DFT results

[isotropic Eliashberg theory in r2SCAN] intermetallic Au2InPb3 in P-4m2, tetragonal: r2SCAN superconducting transition temperature from isotropic Eliashberg theory = 2.4 K
[r²SCAN] Na5SiP3O12 in R32, rhombohedral: optical permittivity ε_opt = 2.44, lowest optical phonon frequency = 47 cm-1, highest phonon frequency at Γ with the non-analytical term correction = 1198 cm-1, polar coupling factor 1/ε(∞) − 1/ε(0) = 0.310
[r²SCAN] ZrTi2 in P6/mmm: density ρ = 5.27 g cm⁻³, decomposition energy ΔEd (compound minus competing phases) = 33 meV per atom, atomization energy per atom = 4.99 eV atom⁻¹, Fermi-level density of states = 0.80 per eV per atom
[HSE] lithium azide (LiN3) in C2/m (remark: without LO-TO splitting): ω_max(Γ) = 2253 cm-1 [experimental value: highest zone-centre phonon = 2092 cm⁻¹ (infrared-active asymmetric azide stretch)]
[r²SCAN] BaCoIO6 in P312: optical permittivity ε_opt = 4.03, lowest Γ-point optical vibrational wavenumber = 93 cm-1, highest phonon frequency at Γ with the non-analytical term correction = 721 cm-1, mean wavenumber of the polar vibrational modes = 133 cm-1
[GGA-PBE] LiRuAs (lithium ruthenium arsenide) in P4/nmm, tetragonal: formation energy from the elements = -0.52 eV atom⁻¹
[GGA-PBEsol] Pd5InSi (palladium indium silicide) in P4/mmm, tetragonal: smallest principal value of the phonon-limited resistivity tensor at 300 K = 7.51 micro-ohm cm, ratio of the largest to the smallest principal resistivity = 1.11, electron-phonon resistivity at 77 K in the Ziman approximation = 1.43 micro-ohm cm, phonon-limited TCR at 300 K = 0.36 % per K, electron mean free time in the Drude model at 300 K = 23.3 fs, ħω_p (PBEsol) = 5.11 eV
[r²SCAN] Na5Li3Nb8O24 (sodium lithium niobium oxide) in R3, rhombohedral: formation energy from the elements = -2.75 eV atom⁻¹